First-principles data

formula; space group; system; measured; functional; remark; result
Ti₅Se₈; C2/m, No. 12; -; -; r2SCAN+D4; the magnetic order is undecided; net magnetization 0.00 Bohr magnetons per atom
defect chalcopyrite Ga₂CdSe₄; I4̄, No. 82; -; -; r2SCAN+D4; -; ΔH_f -0.74 eV per atom
PbAg₂Br₄; I4/mmm, No. 139; -; -; r²SCAN; without LO-TO splitting; top zone-centre optical mode 116 cm-1
GaCr₂Sc; Fm3̄m, No. 225; -; -; r2SCAN+rVV10; -; "largest local moment 3.58 μB; saturation magnetization 0.00 T; energy change from FM to the most stable non-FM ordering -641 meV per magnetic atom"
ThMgH6; R-3m; -; -; HSE; -; calculated E_g 3.38 eV
Na2Cd11; Pm-3; -; -; r²SCAN; -; ΔH_f -0.10 eV per atom
BaTl₂Se₂; P3̄m1, No. 164; -; -; r2SCAN+rVV10; -; "hole effective mass in the heaviest direction 0.46 m0; vertical energy spacing from the valence band edge to the next band below 0.90 eV; minimum energy separation to the next conduction band for states near the CBM 0.73 eV; minimum energy spacing between the highest and second-highest valence bands near the band edge 0.81 eV; energy separation between the CBM and the opposite-spin conduction band edge 0.00 eV; abs(E_v↑ − E_v↓) 0.00 eV"
MoKSbO₆; Ima2, No. 46; -; -; r²SCAN; -; calculated Kane energy E_P of the lowest direct interband transition 0.09 eV
MnF2; P42/nmc; -; MnF2 (rutile, P42/mnm): ordered moment = 5.04 μB (single crystal, for Mn, high-energy nonresonant magnetic x-ray diffraction); r2SCAN+U; -; "largest local moment 4.31 μB; saturation magnetization 0.00 T; energy change from FM to the most stable non-FM ordering -8 meV per magnetic atom"
KCoO2; P63/mmc; -; -; r2SCAN+rVV10; -; calculated E_g 1.79 eV
RuTiTe; F4̄3m, No. 216; -; -; GGA-PBEsol; without LO-TO splitting; top zone-centre optical mode 236 cm-1
ThSnSe; P4/nmm; -; -; GGA-PBEsol; -; "electron-phonon-coupling-weighted log-average phonon energy 13.5 meV; twice the first moment of the Eliashberg function α²F(ω) 43 meV²"
ZnI₂; I4̄2d, No. 122; -; ZnI2 (I41/acd): band gap = 4.75 eV; HSE; -; calculated minimum direct band gap 3.99 eV
Pt₃GeSi₅; Imm2, No. 44; -; -; r²SCAN; -; "decomposition energy ΔE_d (compound minus competing phases) 65 meV/atom; N(E_F) 0.26 per eV per atom"
HgRaTeS; Cmc2₁, No. 36; -; -; r2SCAN with independent particles and vdW-DF-cx's gap, where absorption reaches 1 per μm; -; absorption onset (α = 1 μm⁻¹) 0.84 eV
NaTaWB6; R3m; -; -; GGA-PBEsol; -; "electrical resistivity due to phonon scattering at 300 K along the least resistive direction 12.98 μΩ cm; resistivity anisotropy ρ_max/ρ_min 1.20; phonon contribution to the electrical resistivity at 77 K (Ziman formula) 1.30 μΩ cm; temperature coefficient of the phonon-limited resistivity at 300 K 0.485 % per K; Drude scattering time τ at 300 K 38.9 fs; ħω_p (PBEsol) 2.94 eV"
Ca2B6O11; P21/c; element: Ca; -; a learned potential, harmonic, on a structure that the potential relaxed and DFT didn't; -; "wavenumber of the lowest-lying q = 0 optical phonon computed with an ML potential (negative for an unstable mode) 89 cm-1; maximum phonon frequency at Γ from a machine-learned interatomic potential (no NAC) 1478 cm-1; lowest cell-doubling zone-boundary phonon frequency (MLIP, imaginary modes shown as negative) 62 cm-1; largest imaginary phonon frequency from a machine-learning potential (given as negative, 0 if none) 0 cm-1; phonon ω_max (MLIP) 1503 cm-1; MLIP-predicted mean phonon wavenumber 649 cm-1"
TaUFrO₆; P2₁/m, No. 11; -; -; GGA-PBEsol; -; ΔH_f -2.88 eV per atom
elpasolite FeNaK₂F₆; -; -; -; r2SCAN+U; -; ΔH_f -2.97 eV per atom
Mn₂KSbSe; C2/m, No. 12; -; -; r2SCAN+rVV10; -; "m*_DOS,e 2.04 m0; electron effective mass in the lightest direction 1.22 m0; electron effective mass in the heaviest direction 1.44 m0; vertical energy gap from the conduction band edge to the next band up 0.24 eV; density of states effective mass of holes m_dh 2.68 m0; lowest hole effective mass in any crystal direction 0.24 m0"
Ir₃Y₄Cl₂; I4/mmm, No. 139; -; -; r2SCAN+rVV10; -; ΔH_f -1.32 eV per atom
Zn₄SrO₅; Amm2, No. 38; -; -; a fit to the RPA's screening (on r2SCAN's bands); -; screening wavenumber 1.40 Å⁻¹
KAlSi; P4/nmm; pair: Al Si; -; PET-MAD, in a cluster expansion on structures that the potential relaxed and DFT didn't; or higher; "order–disorder temperature T_OD from a cluster expansion (CE) of ML-potential energies 4000 K; T for full site disorder (MLIP-based CE) 4000 K"
HfCs₂I₆; Fm3̄m, No. 225; -; -; DD-r2SCANH with spin-orbit coupling; -; calculated E_g 3.71 eV
Y2MgGa2; P4/mbm; -; -; GGA-PBE; -; cell volume per atom 23.5 Å^3/atom
AlLiF₄; C2/c, No. 15; -; -; r²SCAN; -; "crystallographic density D_x 2.60 g/cc; decomposition energy ΔE_d (compound minus competing phases) 13 meV/atom; atomization energy per atom 5.09 eV per atom"
BaGe₃Te₄; R3̄m, No. 166; -; -; HSE; -; calculated E_g 1.24 eV
PtNdAsO; Pmmn, No. 59; -; -; r2SCAN+rVV10; 4f levels left out; calculated E_g 0.00 eV
InRbO₂; R3̄m, No. 166; -; -; r²SCAN; -; "crystallographic density D_x 6.19 g/cc; decomposition energy ΔE_d (compound minus competing phases) -49 meV/atom"
LaBiI2F; P-3m1; -; -; HSE06 with spin-orbit coupling; -; "HSE06+SOC band gap 0.47 eV; HSE06 topologically non-trivial gap 0.47 eV"
wurtzite AlN; -; -; volume = 10.43 Å³/atom (diffraction); r2SCANh; -; cell volume per atom 10.3 Å^3/atom
Ca2NH; R-3m; gap: HSE06, wavelength: 589, thickness: 500; -; an independent-particle absorption spectrum (r2SCAN, shifted to HSE06's gap); -; V-number 10.9